Simulation summary

As2S3 (Pmn21) (on the lattice of P2S3) was studied in MS0, where its theoretical lowest direct band-gap energy E_dir equals 1.337 eV. In the lab, unstrained As2S3 (phase not stated) shows a smallest direct gap of 2.8 eV (single crystal, absorption).
Ag2HgI4 (P-42m) was studied in GFN1-xTB (tight binding), where its theoretical lowest direct band-gap energy E_dir equals 3.244 eV. In experiments on Ag2HgI4 (I-4), the band gap is 2.45 eV (nanostructure, diffuse reflectance).
Cs2PbBr4 (C2/m) (biaxially strained by +2% in the (010) plane, cell otherwise fixed) was studied in LDA, where its theoretical lowest direct band-gap energy E_dir equals 2.839 eV.
HfPtSe3Te (P3m1) ((0001) in-plane biaxial strain of -0.75%) was studied in HSEsol, where its theoretical lowest direct band-gap energy E_dir equals 1.324 eV.
Within LAK, MgCdSe2 (Pmn21) is found to have a theoretical lowest direct band-gap energy E_dir of 1.950 eV.
Al3AsSb2 (Imm2) (external pressure of 3 GPa) was studied in PBE0, where its theoretical lowest direct band-gap energy E_dir equals 2.397 eV.
Within PBEsol, Lu2S3 (R-3) is found to have a theoretical lowest direct band-gap energy E_dir of 2.510 eV.
SnHfO3 (R3m) (-4.5% biaxial strain in the (0001) plane, other dimensions held) was studied in r²SCAN, where its theoretical lowest direct band-gap energy E_dir equals 3.040 eV.
Within HSE06, Cs2Li3At5 (C2/m) ((100) in-plane biaxial strain of +3.6%) is found to have a theoretical lowest direct band-gap energy E_dir of 3.712 eV, a strain energy of 4.243 meV atom⁻¹ and an average in-plane stress (σxx + σyy)/2 (tensile > 0) of 0.443 GPa.
YGaN2 (P-4m2) (under uniaxial strain of +1% in the [100] direction) was studied in CAM-B3LYP, where its theoretical lowest direct band-gap energy E_dir equals 5.821 eV.
Within PBEsol, Na2GeTeO6 (R-3) (lattice parameters set to Na2TiTeO6 values) is found to have a theoretical lowest direct band-gap energy E_dir of 0.841 eV.
Within HISS, Cs2LiIrCl6 (P-3m1) is found to have a theoretical lowest direct band-gap energy E_dir of 4.488 eV.
Within r²SCAN+D3(BJ)-ATM, Al5C3N (P63mc) (under uniaxial strain of +1% in the [11-20] direction) is found to have a theoretical lowest direct band-gap energy E_dir of 1.910 eV.
Within HSE06, MgCd2Se3 (P63mc) is found to have a theoretical lowest direct band-gap energy E_dir of 2.045 eV.
Within HSE06, BiSeO (I4/mmm) (external pressure of 4 GPa) is found to have a theoretical lowest direct band-gap energy E_dir of 1.333 eV.
Within DD-r²SCANH, Sn3AsO4F3 (R3) is found to have a theoretical lowest direct band-gap energy E_dir of 5.911 eV.
As4SiS8 (F-43m) (at 0.5 GPa) was studied in PBEsol, where its theoretical lowest direct band-gap energy E_dir equals 1.699 eV.
RbNa2TaSe4 (I-42m) (at 8 GPa) was studied in HSE06, where its theoretical lowest direct band-gap energy E_dir equals 2.686 eV.
Ga6P2As3Sb (P-4m2) was studied in HSE06, where its theoretical lowest direct band-gap energy E_dir equals 1.259 eV.
GaAlO3 (R3m) (external pressure of 2 GPa) was studied in M06-2X, where its theoretical lowest direct band-gap energy E_dir equals 8.134 eV. Experimentally, GaAlO3 (alloy, R-3c) has a band gap of 6.45 eV (film, XPS energy-loss onset).
Within r²SCAN+D3(BJ), Hg2PI2 (P-1) is found to have a theoretical lowest direct band-gap energy E_dir of 1.923 eV.
Mg2Al2Se5 (P-3m1) was studied in HSE06+D3, where its theoretical lowest direct band-gap energy E_dir equals 2.210 eV.
Within rev-vdW-DF2, InNbO4 (Pnc2) (+2.4% biaxial strain in the (001) plane) is found to have a theoretical lowest direct band-gap energy E_dir of 3.075 eV.
TiGeO4 (I-4m2) (-3% biaxial strain in the (001) plane, other dimensions held) was studied in HSE06, where its theoretical lowest direct band-gap energy E_dir equals 4.545 eV, its strain energy equals 34.47 meV atom⁻¹ and its average in-plane stress (σxx + σyy)/2 (tensile > 0) equals -18.03 GPa.
1T-SnSe2 (under uniaxial strain of +3% in the [11-20] direction) was studied in r²SCAN+D3(BJ), where its theoretical lowest direct band-gap energy E_dir equals 1.237 eV. When unstrained SnSe2 (CdI2 type, P-3m1) is measured, the smallest direct gap is 1.62 eV (single crystal, 300 K, forbidden direct transitions, optical absorption edge).
Within M06-2X, Sc2YN3 (P21/m) is found to have a theoretical lowest direct band-gap energy E_dir of 3.614 eV.
Within HSE06, Al2AsSb (Pmn21) (at 6 GPa) is found to have a theoretical lowest direct band-gap energy E_dir of 1.346 eV.
Within M08-SO, LiTiRuAs (F-43m) is found to have a theoretical lowest direct band-gap energy E_dir of 4.382 eV.
Within HSE06, spinel Zn2SnO4 (Fd-3m) is found to have a theoretical lowest direct band-gap energy E_dir of 2.380 eV.
Cl (Fmmm) (at 2 GPa) was studied in rVV10, where its theoretical lowest direct band-gap energy E_dir equals 0.458 eV.
AlB3N4 (P-4m2) (+1.2% biaxial strain in the (001) plane) was studied in HSE06, where its theoretical lowest direct band-gap energy E_dir equals 4.786 eV.
SnGeSi4 (Imm2) (external pressure of 1 GPa) was studied in mBJ, where its theoretical lowest direct band-gap energy E_dir equals 0.894 eV.